When CuInW2O8 (P2) (-1% uniaxial strain along [001]) is calculated with PET-OMAD-S+D3(BJ) (machine-learned potential), the volume is 11.3 Å^3/atom. In experiments on unstrained CuInW2O8 (C2/c), the volume is 11.68 Å³/atom (diffraction).